MgPrGa (P-62m): theory against experiment

Lattice constant c. Calculations give 4.489 Å with GGA-PBEsol. In the lab it is 4.531 Å (diffraction).

Volume. Calculations give 23.24 Å³/atom with GGA-PBEsol, 24.84 Å³/atom with PET-OMat-S (machine-learned potential) and 24.65 Å³/atom with r2SCAN meta-GGA. In the lab it is 24.39 Å³/atom (diffraction).

Lattice constant a. Calculations give 7.335 Å with GGA-PBEsol. In the lab it is 7.479 Å (diffraction).